DFT results

WZrSnSe₆ (P3m1), at 4 GPa; rev-vdW-DF2; volume: 21.9 Å³ per atom
Ag2CuSn (Pmn21), at 10 GPa; GGA-PBEsol; density of states within about 0.2 eV of the Fermi level: 0.233 states/eV per atom
InScN₂ (R-3m), +1% biaxial strain in the (11-20) plane; PET-OMat-S (machine-learned potential); lowest optical phonon at the zone centre (negative if imaginary): 120.5 cm⁻¹
Pb₆GaAlZr₁₀ (P-31m); GGA-PBEsol; volume: 21.6 Å³ per atom
Li (Im-3m); MEAM (force field); volume: 22.0 Å³ per atom [experiment: volume 21.61 Å³/atom (293 K, diffraction)]
FeYO₃ (Pm-3m); r²SCAN; net moment: 0.75 μB per atom
Sn₃HfS₈, two-dimensional crystal; GGA-PBE; ionization potential: 6.57 eV
Cu₂NF (P-4m2); GGA-PBE; density of states within about 0.2 eV of the Fermi level: 0.336 states/eV per atom; mean Fermi velocity: 3.389 10⁵ m/s
Pt₂Rh₂LaSm (Imm2); r²SCAN; density of states within about 0.2 eV of the Fermi level: 0.935 states/eV per atom; spin polarisation near the Fermi level: 50.04 %; largest spin moment on one atom: 5.554 μB
Ta₃WN₄ (P2/m), on the lattice of WMo3N4; GGA-PBE; calculated band gap: 0.00 eV
GaIn₂As₃ (I-4m2), on the lattice of In2GaSb3; GGA-PBEsol; mean distance to the nearest neighbour: 2.747 Å; mean distance from the As site to its 4 nearest neighbours: 2.767 Å
PbTiCa₂O₆ (P4/mmm); GGA-PBEsol; mean electron mass: 0.22 electron masses
TiHfO₄ (P-4m2); SevenNet-l3i5 (machine-learned potential); lowest optical phonon at the zone centre (negative if imaginary): -113.6 cm⁻¹
Ti₂C (R-3m), -1.5% biaxial strain in the (10-10) plane; GGA-PBE; volume: 13.0 Å³ per atom
beta-Ge₃N₄, -2.4% biaxial strain in the (0001) plane; WC; energy relative to the unstrained cell: 17.19 meV/atom; mean in-plane stress, positive in tension: -9.342 GPa
Zr₃HfO₈ (C2/c); MACE-MPA-0 (machine-learned potential); energy of formation: -3.54 eV per atom
In₄PAs₃ (I-42m); GFN1-xTB (tight binding); shear modulus (Hill average): 15.58 GPa; Young's modulus (Hill average): 42.79 GPa; elastic constant C11: 70.14 GPa; elastic constant C12: 49.13 GPa; elastic constant C13: 49.18 GPa; elastic constant C33: 69.98 GPa
Ge₈S₃Se₃Te₂ (Pm); DFT-LDA (remark: doubtful: it includes the strain energy of another functional's geometry); energy of formation: -0.19 eV per atom
alpha-quartz SiO2 (P3221); GGA-PBEsol; volume: 12.8 Å³ per atom [experiment: volume 12.55 Å³/atom (diffraction)]
PbGeCS (P3m1), -0.5% biaxial strain in the (0001) plane; r2SCAN+D3(BJ); calculated band gap: 0.00 eV
CoFe₆Mn (I4/mmm); revPBE; net moment: 2.19 μB per atom
InK₂BO₄ (F-43m); r2SCAN+SOC (remark: doubtful); hole mass (harmonic mean over directions): 2.503 m_e
Cd₂STe (P3m1), +1% uniaxial strain along [11-20]; PBE+D3; energy relative to the unstrained cell: 0.322 meV/atom; uniaxial stress, positive in tension: 0.367 GPa
Zn₄MgS₅ (R3m); PW91; mean electron mass: 0.19 electron masses
SnGeSi₂O₈ (Immm); MACE-MPA-0 (machine-learned potential); volume: 9.6 Å³ per atom
MoS₂, two-dimensional crystal, +3% uniaxial strain along a shortest lattice vector; HSE; ionization potential: 6.34 eV
cubic TiCaO₃, at 1.5 GPa; DFT-LDA; volume: 11.0 Å³ per atom [experiment: TiCaO3 (Pnma) at ambient pressure: volume 11.18 Å³/atom (diffraction)]
LuYSi₂O₇ (C2), -0.75% biaxial strain in the (001) plane; GGA-PBE; longest distance from Si to its first shell of neighbours: 1.648 Å; strain normal to the (001) plane: 0.817 %
MnO (R-3m); GGA-PBEsol; net moment: 0.00 μB per atom
epsilon-V₄Ag₂O₁₁, +3% uniaxial strain along [001]; GGA-PBE; lattice constant a: 15.63 Å; lattice constant b: 3.529 Å; lattice constant c: 9.860 Å; density: 4.596 g/cm³; mean distance to the nearest neighbour: 1.797 Å; shortest distance from Ag to its first shell of neighbours: 2.353 Å [experiment: V4Ag2O11 (C2/m): a = 15.48, b = 3.582, c = 9.537 Å (on the paper's own axes)]
Ni₂Cr₂Zr₂Si₅ (Ibam); GGA-PBE; calculated gap between filled and empty bands at the mesh's k-points, which can be wider than the band gap (0 if under 0.1 eV): 0.00 eV
rhombohedral TaBiBa₂O₆, +2% biaxial strain in the (0001) plane; PET-OMAD-S (machine-learned potential); volume: 15.9 Å³ per atom